## Ti₂Ca₅N₆ [C2/m]
r2SCAN results
V/N: 15.7 Å³/atom

## VTi₄GaO₁₂ [Pmma]
r2SCAN+rVV10 results
V/N: 10.2 Å³/atom

## Ru₄Ti₅ [P3̄m1], O interstitial defect (Oᵢ)
r2SCAN results
binding energy Eb of one inserted O atom: 3.03 eV
V(host + one O atom) − V(host): 8.6 Å³
change in total magnetization of the cell upon insertion of one O atom: 0.00 μ_B

## CoZr₃Si₃ [Pnma]
r2SCAN results
net magnetization: 0.00 Bohr magnetons per atom

## Nb₂KCl₉ [P6₃/mmc]
r2SCAN+rVV10 results
density: 2.52 g cm⁻³
formation energy ΔEcp relative to the most competing phases: 49 meV/atom
cohesive energy Ec: 3.89 eV/atom

## VAl₂CuN₄ [I4̄2m]
r2SCAN results
V/N: 10.7 Å³/atom

## GaLiS₂ [P3m1]
r2SCAN results
V/N: 20.2 Å³/atom
expt.: GaLiS2 (Pna21): volume = 20.01 Å³/atom (diffraction)

## Tl4TiRu3O14 [R-3m]
r2SCAN results
net magnetization: 0.27 Bohr magnetons per atom

## BCN [Cc]
HSE06 results
net magnetization: 0.00 Bohr magnetons per atom

## In₇TlP₈ [P4̄2m]
evGW0 results
calculated Eg: 1.20 eV

## CaGe₃₈TcTe₈Se₃₂ [P1]
r2SCAN results
incompressibility: 19 GPa

## Hf₅C₄N [Immm]
r2SCAN results
E_f: -1.30 eV/atom

## Pt₉Rh₃Mg₄ [Pm3̄m]
r2SCAN results
V/N: 14.9 Å³/atom

## Pb4Mg2Nb3SbO20 [Amm2]
HSE06 results
calculated minimum direct band gap: 0.98 eV
calculated E_gap with SO coupling: 1.00 eV

## BaPdPt2 [Cm]
r2SCAN results
shear modulus μ: 47 GPa
modulus of elasticity in tension: 125 GPa

## GaCo₂Ta₂Sb [P4̄m2]
HSE06 results
calculated minimum direct band gap: 1.06 eV

## TiHf₂GeO₈ [I4̄]
r2SCAN+rVV10 results
calculated Eg: 3.70 eV

## Co₂FeSi₃ [Cmmm], (131) face
r2SCAN results
WF: 4.86 eV

## NaBC7 [Pm]
r2SCAN results
net magnetization: 0.00 Bohr magnetons per atom

## Nd₂Cs₂Se₃S [R3̄m]
HSE06 results
remark: 4f levels left out
calculated Eg: 2.62 eV

## W₄Nb₄InCs₃O₂₄ [P1]
r2SCAN+U results
net magnetization: 0.00 Bohr magnetons per atom

## Cu₂Co₃Si [P2₁/m]
r2SCAN results
density: 8.34 g cm⁻³
formation energy ΔEcp relative to the most competing phases: 62 meV/atom
cohesive energy Ec: 4.54 eV/atom
density of states at the Fermi energy: 0.52 per eV per atom

## SnBi₁₂O₂₀ [I23]
r2SCAN results
E_f: -1.33 eV/atom

## BP [R3m]
HSE06 results
calculated minimum direct band gap: 3.84 eV
density: 3.00 g cm⁻³
expt.: BP (F-43m): smallest direct gap = 4.25 eV (film, photo- and electroreflectance); BP (zincblende, F-43m): density = 2.91 g/cm³

## Rb2Si3O7 [R-3m]
HSE06 results
calculated minimum direct band gap: 6.76 eV

## Ti4VC4N [I4/m]
r2SCAN results
V/N: 9.8 Å³/atom

## Y₇TiGeW₇O₃₂ [P1]
HSE06 results
remark: the magnetic order is undecided
net magnetization: 0.02 Bohr magnetons per atom

## Cu₂SrO₂ [I4₁/amd]
r2SCAN results
E_f: -1.52 eV/atom

## Zr₃₀NiIn₄CBi₁₈ [P31m]
r2SCAN results
V/N: 22.6 Å³/atom

## TlGaS₂O₈F₂ [P2₁/c]
HSE06 results
calculated minimum direct band gap: 4.37 eV

## Li3AcAs2 [P-3m1]
HSE06 results
calculated Eg: 1.12 eV

## K6Cu3MnTa2Se4S8 [Fddd]
r2SCANh results
E_f: -1.13 eV/atom